With r²SCAN, we obtain for Zr3AgN in No. 63 a principal component of the electric field gradient at the silver site of 9.95 ×10²¹ V/m², a η_Q(Ag) of 0.45, a principal component of the electric field gradient at the nitrogen site of 0.51 ×10²¹ V/m², a η_Q(N) of 0.02, a magnitude of C_Q(N) of 0.253 MHz and a highest zero-field quadrupole resonance frequency of the N nuclei of 0.190 MHz.
With r²SCAN, we obtain for Au2InGe in No. 166 a real part of the dielectric function at 633 nm of -26 and an imaginary part of the dielectric constant at a wavelength of 633 nm of 20.
Calculations on Ba2Zn4InAl3 in No. 115 with r²SCAN yield a width of the energy range where the principal components of Re ε differ in sign of 0.00 eV and an average imaginary part of the interband relative permittivity (800–2500 nm) of 21.
With r²SCAN, we obtain for Na4Cr3VSe8 in No. 166 a 3d-projected electron count per Cr site in the occupied bands of 4.7, a band center ε_3d − E_VBM of occupied Cr states of -2.15 eV, a 3d-projected electron count per V site in the occupied bands of 3.6, a band center ε_3d − E_VBM of occupied V states of -1.54 eV, a 4p-projected electron count per Se site in the occupied bands of 4.9 and a band center ε_4p − E_VBM of occupied Se states of -2.66 eV.
With r²SCAN+rVV10, we obtain for KMnPuS3 in No. 63 a ΔE_hull of 33 meV atom⁻¹, an E_coh per atom of 4.54 eV per atom, a mass per unit volume of 4.74 g/cm^3 and a formation energy with SOC of -1.640 eV per atom.
Calculations on MnRh3Al2 in No. 123 with r²SCAN yield a 450 nm reflectance of 46 %, a 550 nm reflectance of 53 %, a 633 nm reflectance of 56 % and a 650 nm reflectance of 56 %.
Calculations on Ni2S3 in No. 148 with r²SCAN yield a shortest Ni–S bond length of 2.27 Å.
Calculations on TiMn2 in No. 194 with r²SCAN yield a reflection dip wavelength λ_dip of 480 nm and a reflectance R(λ_dip) of 53 %.
Calculations on CuGaSnS4 in No. 82 with r²SCAN yield a shear modulus μ of 25.9 GPa, a Young modulus of 65.2 GPa, a ν of 0.26, a mass per unit volume of 4.10 g/cm^3, a bulk modulus of elasticity of 44.7 GPa and an elastic anisotropy (universal index) of 0.92.
With r²SCAN, we obtain for HfFeRuGa in No. 119 a 5d-projected electron count per Hf site in the occupied bands of 3.1, a DOS-weighted average of E − E_F over occupied Hf 5d states of -2.78 eV, a 3d-projected electron count per Fe site in the occupied bands of 6.8, a DOS-weighted average of E − E_F over occupied Fe 3d states of -2.17 eV, a 4d-projected electron count per Ru site in the occupied bands of 7.4 and a DOS-weighted average of E − E_F over occupied Ru 4d states of -2.51 eV.
Calculations on La4ScAg3 in No. 47 with r²SCAN yield a plasma frequency ω_p of 2.88 eV, a Fermi velocity v_F (rms) of 3.11 ×10⁵ m/s, a ρ·λ of 19.8 ×10⁻¹⁶ Ω m², a minimum unscreened plasma frequency of 2.57 eV, a highest plasma frequency ω_p in any direction of 3.29 eV and a resistivity scaling figure of merit ρλ for the best axis of 15.7 ×10⁻¹⁶ Ω m².
With r²SCAN, we obtain for Sc2AsO in R-3m a ΔE_f of -2.13 eV per atom.
With r²SCAN, we obtain for WNi2Si3 in Pmc21 a color coordinate L* of 74, a colour parameter a* of 0.00, a yellowness (b*) of 3 and a CIELAB chroma C* of 3.
With r²SCAN shifted to the HSE06 gap, we obtain for Ca3MoN4 in No. 62 a n_∞ of 2.46, a high-frequency dielectric constant of 6.06, an index of refraction n for 589 nm light of 2.60, a double refraction at long wavelengths of 0.041, a Δn(589 nm) of 0.053 and a reciprocal dispersive power of 13.
With r²SCAN, we obtain for Sr11Ge4N6 in No. 125 a K/G of 1.43, a speed of longitudinal sound waves of 4.50 km s⁻¹, a shear-wave speed c_s of 2.71 km s⁻¹, an average speed of sound of 2.99 km s⁻¹, a Debye temperature θ_D of 311 K and a κ_ph,min of 0.67 W/mK.
With r²SCAN, we obtain for Sc5SeS5 in C2/m an ε″ (interband, 0.5 eV) of 26, an ε″ (interband, 0.75 eV) of 18, an ε″ (interband, 1 eV) of 6.5, an ε″ (interband, 1.25 eV) of 3.6, an ε″ (interband, 1.5 eV) of 2.4 and an ε″ (interband, 2 eV) of 1.4.
With r²SCAN, we obtain for RbLi4Ag3Cl12 in No. 204 a 4p-projected electron count per Rb site in the occupied bands of 6.0, a DOS-weighted average of E − E_F over occupied Rb 4p states of -9.13 eV, a 4d-projected electron count per Ag site in the occupied bands of 9.4, a DOS-weighted average of E − E_F over occupied Ag 4d states of -3.79 eV, a 3p-projected electron count per Cl site in the occupied bands of 5.5 and a DOS-weighted average of E − E_F over occupied Cl 3p states of -2.29 eV.
Calculations on Ba3In2As4 in No. 15 with r²SCAN+rVV10 yield a stiffness matrix element C11 of 77.5 GPa, a stiffness matrix element C12 of 19.3 GPa, a stiffness matrix element C13 of 31.0 GPa, a stiffness matrix element C22 of 97.8 GPa, a stiffness matrix element C23 of 21.9 GPa and a stiffness matrix element C33 of 59.4 GPa.
Calculations on Nb4CAs2 in No. 55 with r²SCAN yield a bulk modulus B_0 of 183 GPa.
With r²SCAN, we obtain for CaYCu4 in Immm a bulk modulus B_0 of 72 GPa.
With r²SCAN, we obtain for Sr2PdAuAl4 in Amm2 a shear modulus μ of 35.8 GPa, a Young modulus of 88.9 GPa, a ν of 0.24, a mass per unit volume of 5.34 g/cm^3, a bulk modulus of elasticity of 54.7 GPa and an elastic anisotropy (universal index) of 0.63.
Calculations on perovskite PrRuO3 with r²SCAN yield a highest spin magnetic moment μ_spin in any atom-centred sphere with 4f moments left out of 0.57 μB, an average spin splitting in the highest 1 eV of occupied states of 0.014 eV and a mean spin splitting ⟨ΔE_s⟩ of the empty bands (lowest 1 eV) of 0.006 eV.
With r²SCAN+rVV10, we obtain for Pb2Cu10O4(SeO3)4Cl7 in Cm a cell volume per atom of 17.2 Å³/atom. In experiments on Pb2Cu10O4(SeO3)4Cl7 (C2/m), the volume is 17.64 Å³/atom (293 K, diffraction).
With HSE, we obtain for C2H12FN6O3P in No. 8 a theoretical VBM–CBM gap of 6.50 eV.